Crystal; Symmetry; Case; Theory; Remark; Result; experiment
LiO; C2/m; -1.2% uniaxial strain along [010]; GAM; -; atomic volume 9 Å³ per atom; unstrained LiO (P63/mmc): volume = 8.47 Å³/atom (diffraction)
CoPdAu2In; P3m1; -; AM05; not the ground state; "near-Fermi-level density of states (DOS, window half-width ≈ 0.2 eV) 1.314 states/eV per atom; spin polarization near the Fermi level -72.73 %; maximum local spin moment 1.855 μB"; -
FeCo2AlC; P4/mmm; (100) plane strained biaxially by +2%, remaining dimensions unchanged; r²SCAN; without LO-TO splitting; highest phonon wavenumber at q = 0 (without LO–TO splitting) 659 cm^-1; -
WSeCl4; P-1; lattice parameters set to WSCl4 values; r2SCAN+D3(BJ); without LO-TO splitting; highest phonon wavenumber at q = 0 (without LO–TO splitting) 388 cm^-1; -
Rb2Li2MgZnSe4; C222; -; GW (G0W0 from r2SCAN); -; theoretical minimum direct band gap 4.042 eV; -
Ta4Nb3; P6/mmm; -3.6% equibiaxial strain in (0001); GGA-PBEsol; without LO-TO splitting; highest phonon wavenumber at q = 0 (without LO–TO splitting) 375 cm^-1; -
Ga7P2Bi4Sb; R3m; -; r²SCAN; -; near-Fermi-level density of states (DOS, window half-width ≈ 0.4 eV) 0.080 states/eV per atom; -
In4BSb5; R3m; -; GGA-PBEsol; -; incompressibility 47 GPa; -
CuCd2InSe4; Cm; -1% biaxial strain in the (010) plane; SevenNet-0 (machine-learned potential); -; atomic volume 27 Å³ per atom; -
Zr2VMo2; R-3m; -; r²SCAN; -; near-Fermi-level density of states (DOS, window half-width ≈ 0.2 eV) 1.100 states/eV per atom; -
SnFe3Ge2; P6/mmm; -; PET-OMat-S (machine-learned potential); -; lowest optical phonon frequency at Γ (imaginary shown as negative) 72.38 cm^-1; -
zincblende gallium arsenide; -; -; r²SCAN; -; theoretical minimum direct band gap 0.937 eV; band gap = 1.42 eV (sphalerite, 298 K)
Ca4GeS5; I4; -; HSE; -; atomic volume 23 Å³ per atom; -
Sr2AlAsO6; Fm-3m; +1% uniaxial strain along [111]; DFT-LDA; -; theoretical energy band gap 1.1 eV; -
In2Sc2Ni; Fmmm; -; r2SCAN+rVV10; doubtful: the k-mesh, or the interpolation on it, may be too coarse; atomic volume 20 Å³ per atom; -
SnSb4Te7; P-3m1; -; OFR2; doubtful: it includes the strain energy of another functional's geometry; formation enthalpy -0.2 eV per atom; formation enthalpy = -202.4 kJ/mol (powder, 298 K, EMF of concentration cells)